[GGA-PBEsol] Ga3Al2AsBi4 in Imm2: atomic volume = 29.8 Å3/atom
[PBEsol+SOC] ScHfCo4 in F-43m: density of states within about 0.2 eV of the Fermi energy = 1.137 states/eV per atom
[LAK] Ca4Ni in Pm-3m: E_f = 0.04 eV atom⁻¹
[PET-OMat-S (machine-learned potential)] ordered Rb0.75Na0.25I in Cmmm: lowest zone-center optical phonon frequency (negative if imaginary) = 24.83 cm^-1
[GGA-PBEsol] cinnabar (mercury sulfide) in P3_221 (remark: without LO-TO splitting): highest phonon wavenumber at q = 0 (without LO–TO splitting) = 326 cm^-1 [lab value: highest zone-centre phonon = 342 cm⁻¹ (Raman and infrared spectroscopy)]
[r2SCAN meta-GGA] RbLiZnS2 in C2/c, under biaxial strain of +4.5% in the (100) plane: maximum first-shell bond length around zinc = 2.395 Å, out-of-plane strain ε⊥ for the (100) orientation = -4.639 %
[MS-B86bl] W2ZnO4 in Fd-3m: E_f = -0.96 eV atom⁻¹
[GGA-PBEsol] Tl2In3Br3I2 in C2/m: E_f = -0.70 eV atom⁻¹
[CAM-B3LYP] zinc silicon nitride (ZnSiN2) in R3m, at p = 9 GPa: computed Eg^dir = 5.644 eV
[GGA-PBEsol] KLaO2 in R-3m (remark: without LO-TO splitting): highest phonon wavenumber at q = 0 (without LO–TO splitting) = 414 cm^-1
[GGA-PBEsol] MnAgZnIn in P4mm, -0.75% uniaxial strain along [110] (remark: doubtful: it relaxed to a cell whose proportions differ from the given one's by over 8%): net magnetization = 0.71 μB per atom
[r2SCAN meta-GGA] RuIr5 in Cmmm (remark: without LO-TO splitting): highest phonon wavenumber at q = 0 (without LO–TO splitting) = 222 cm^-1